With DFT-LDA, we obtain for the point defect O_N (site 3 of 4) in Zr3NbN4 (space group I4/mmm) (12.5% O doping) a D(E) averaged from about 0.4 eV below to about 0.4 eV above E_F of 0.401 states/eV per atom.
Calculations on Pt2CuAl (space group P4/mmm) with GGA-PBE yield a length of lattice vector a of 3.997 Å and a c of 3.533 Å.
Calculations on RuCo2(0001) (space group P-3m1) (12.5 Å slab) with GGA-PBE yield a D(E) averaged from about 0.2 eV below to about 0.2 eV above E_F of 1.544 states/eV per atom, a spin polarization ratio near the Fermi energy of -18.39 % and a largest on-site spin moment of 1.643 μB.
Calculations on a (11-20) film of InAlP2 (film thickness ~8 Å, {110}-oriented with respect to the parent cubic axes) with r2SCAN meta-GGA yield an electron affinity of 3.99 eV.
Calculations on In2O3 (space group C2/m) with GGA-PBEsol yield a cell volume per atom of 13.2 Å³ per atom. Experiment gives In2O3 (R-3c) a volume of 12.61 Å³/atom (diffraction).
With DFT-LDA, we obtain for a sheet of alpha-stannous oxide (1L) an energy of cleavage of 0.50 J/m^2.
With LDA+U, we obtain for ZrHf2TiO8 (space group C222) a calculated VBM–CBM gap of 3.10 eV.
With r2SCAN meta-GGA, we obtain for the point defect Pd_i⁰ in L12 LaPd3 (space group Pm-3m) (32 atoms per supercell) a largest displacement magnitude among host-lattice atoms of 0.519 Å.
Calculations on SnSiO4(100) (space group Pmn21) (8.9 Å slab) with r2SCAN meta-GGA yield an electron affinity of 5.71 eV.
With GGA-PBE, we obtain for HfZrCN (space group R3m) a D(E) averaged from about 0.2 eV below to about 0.2 eV above E_F of 0.236 states/eV per atom and a mean Fermi velocity ⟨v_F⟩ of 8.655 10⁵ m/s.
With HSE06@PBE, we obtain for BiAlO3 (space group C2/m) a calculated VBM–CBM gap of 2.41 eV.
With GGA-PBEsol, we obtain for PdNiSi2(010) (space group Pmn21) (10.7 Å slab) a mean NN distance of 2.329 Å, a separation of the film's two opposite outermost atomic planes of 9.506 Å and a separation of the closest pair of atoms of 2.248 Å.
Calculations on In2PSb(11-20) (space group R3m) (6.7 Å slab) with PET-OMAD-S (machine-learned potential) yield a surface energy per unit area of 0.49 J/m^2.
Calculations on a neutral Sb vacancy (site 1 of 4) in Sb4Se3Te3 (space group P1) (30-atom cell, from the pure elements) with PET-OMAD-S+D3(BJ) (machine-learned potential) yield an energy of formation of 1.25 eV.
With GGA-PBE, we obtain for magnesia(100) (space group P42/mnm) (13.9 Å slab) a calculated VBM–CBM gap of 2.96 eV. When bulk MgO (Fm-3m) is measured, the band gap is 7.8 eV (direct).
Calculations on TaNbCN (space group P3m1) with GGA-PBEsol yield a D(E) averaged from about 0.4 eV below to about 0.4 eV above E_F of 0.562 states/eV per atom.